Calculated properties

According to DFT (r2SCAN), a neutral W vacancy (15-fold site) in V8W5 (space group R-3m) (52-atom cell) has a density of states within about 0.4 eV of the Fermi level of 0.914 states/eV per atom.
At the DFT-PBEsol level, the point defect Cd_W in delta-WN (space group No. 187) (1 in 18) shows a substitution energy of 1.1 eV.
In the lab, Pd2Al3 (P-3m1) shows a = 4.216, c = 5.166 Å (hexagonal, X-ray diffraction). At the DFT (r2SCAN) level, delta-Pd2Al3 (space group P-3m1) shows a lattice constant a of 4.211 Å and a lattice constant c of 5.175 Å.
According to hybrid DFT (HSE06), Co2Ni2Cu3 (space group No. 8) has a net magnetic moment of 0.8 μB/atom.
According to r2SCAN+D3(BJ), NbMoS3Se (space group No. 8) has a density of states within about 0.4 eV of the Fermi level of 0.335 states/eV per atom, a spin polarisation near the Fermi level of 1.37 % and a largest spin moment on one atom of 0.271 μB.
Measurements on undoped Li2O (Fm-3m) find a band gap of 8.0 eV. According to DFT-PBEsol, the point defect N_O in Li2O (space group No. 136) (1 in 8) (remark: doubtful) has a computed widest gap near the Fermi level of 1.939 eV.
According to DFT (r2SCAN), Cs2MgSn (space group No. 63) has a formation energy of -0.3 eV/atom.
At the DFT-PBEsol level, the point defect Mn_Pt in Pt3In7 (space group No. 229) (1 in 12) shows a density of states within about 0.4 eV of the Fermi level of 0.311 states/eV per atom, a spin polarisation near the Fermi level of -19.17 % and a largest spin moment on one atom of 3.065 μB.
According to DFT-PBEsol, Sb substituting for P in Ti4CP2N (space group P-3m1) (1 in 8) has a density of states within about 0.4 eV of the Fermi level of 0.443 states/eV per atom.
At the r2SCAN+D4 level, Ag2O3 (space group No. 43) shows a computed widest gap near the Fermi level of 0.720 eV and a computed gap between filled and empty levels of 0.720 eV.
At the mBEEF level, Pt5Se7Te3 (space group No. 8) (remark: doubtful: it includes the strain energy of another functional's geometry) shows a formation energy of -0.4 eV/atom.
According to WC, a (100)-oriented BeCdSe2 surface (space group No. 31) (5.8 Å film) (remark: doubtful: it includes the strain energy of another functional's geometry) has a surface energy of 0.5 J/m2.